[CAM-B3LYP] TiBr2I2 (space group Cmmm), +1.8% shear strain between [001] and [100]: calculated smallest direct gap = 4.008 eV
[MACE-MPA-0+D3(BJ) (machine-learned potential)] C3A (Ca3Al2O6) (space group I4/mmm, #139): mean atomic volume = 11.6 Å³/atom [experimental value: Ca3Al2O6 (Pm-3m): volume = 13.43 Å³/atom (diffraction)]